Simulation summary

According to MACE-MPA-0 (machine-learned potential), trigonal HfNbN in P3m1 (remark: without LO-TO splitting) has a top zone-centre optical mode of 532 cm-1.
According to SevenNet-l3i5 (machine-learned potential), rhombohedral NaTaP2 in R-3m (remark: without LO-TO splitting) has a top zone-centre optical mode of 332 cm-1.
At the GGA-PBEsol level, delafossite CuAlO2 in R-3m (remark: without LO-TO splitting) shows a top zone-centre optical mode of 756 cm-1. Measurements on CuAlO2 (R-3m) find a highest zone-centre phonon of 767.2 cm⁻¹ (rhombohedral delafossite, Raman spectroscopy).
According to PET-OMAD-S (machine-learned potential), CsCl-type ScCd (remark: without LO-TO splitting) has a top zone-centre optical mode of 175 cm-1.
According to PET-MAD-S 1.6 (machine-learned potential), trigonal InAuCuSn in P3m1 (remark: without LO-TO splitting) has a top zone-centre optical mode of 200 cm-1.
At the PET-OMAD-S (machine-learned potential) level, hexagonal HfTaN2 in P-6m2 (keeping the HfMoN2 lattice) (remark: without LO-TO splitting) shows a top zone-centre optical mode of 676 cm-1.
According to PET-OMAD-S (machine-learned potential), chalcopyrite Ga0.5Al0.5P (remark: without LO-TO splitting) has a top zone-centre optical mode of 431 cm-1.
According to GGA-PBEsol, tetragonal ordered Sn0.25Si0.75 in P-4m2 (remark: without LO-TO splitting) has a top zone-centre optical mode of 453 cm-1.